First-principles data

In experiments on unstrained CdTe (P63mc), a = 4.57, c = 7.47 Å. In experiments on unstrained CdTe (wurtzite, P63mc), the density is 5.9 g/cm³ (300 K). hexagonal cadmium telluride (uniaxial strain ε = -1% along [0001]) was studied in DFT-PBE, where its lattice constant a equals 4.689 Å, its lattice constant c equals 7.589 Å, its density equals 5.517 g/cm³, its mean distance to the nearest neighbour equals 2.861 Å, its shortest distance from Te to its first shell of neighbours equals 2.861 Å and its longest distance from Te to its first shell of neighbours equals 2.863 Å. Within DFT-PBEsol, KCdSb [P4/nmm] (-3% biaxial strain in the (001) plane) is found to have a strain normal to the (001) plane of 2.550 %. IrCu [#12] was studied in SevenNet-l3i5 (machine-learned potential), where its volume equals 14.2 Å³/atom. NbVO5 [Cm] (+2.25% shear strain between [010] and [100]) was studied in DFT-PBE, where its mean electron mass equals 1.57 m_e. AgCu2Al [F-43m] (on the lattice of AgCu2Sn) was studied in DFT-r2SCAN, where its mean distance to the nearest neighbour equals 2.742 Å and its mean distance from the Al site to its 8 nearest neighbours equals 2.742 Å. SiSn [P3m1] was studied in GFN1-xTB (tight binding), where its bulk modulus equals 64 GPa. Hg4S2SeTe [P3m1] was studied in MACE-MPA-0 (machine-learned potential) (remark: without LO-TO splitting), where its top optical phonon equals 231 cm-1. Within DFT-PBE, HgMg₃S₃Se [#156] is found to have a density of 3.745 g/cm³, a mean distance to the nearest neighbour of 2.506 Å, a lattice constant a of 4.132 Å, a lattice constant c of 13.46 Å and a mean distance from the Mg site to its 4 nearest neighbours of 2.499 Å. Within rVV10, Ta3Nb2VN6 [Pm] (-3% biaxial strain in the (100) plane) is found to have a calculated band gap of 0.00 eV. Within DFT-r2SCAN, Zr6CN5 [P2/m] is found to have a volume of 12.2 Å³/atom. ZrSnSe₄ [#164] (-1.2% isotropic strain within the (0001) plane) was studied in PBE+D3(BJ), where its lattice constant a equals 3.737 Å, its lattice constant c equals 24.28 Å, its density equals 5.946 g/cm³, its mean distance to the nearest neighbour equals 2.691 Å, its shortest distance from Se to its first shell of neighbours equals 2.682 Å and its longest distance from Se to its first shell of neighbours equals 2.700 Å. Within PET-MAD-S 1.6 (machine-learned potential), Al₂PAs [#156] is found to have a bulk modulus of 74 GPa.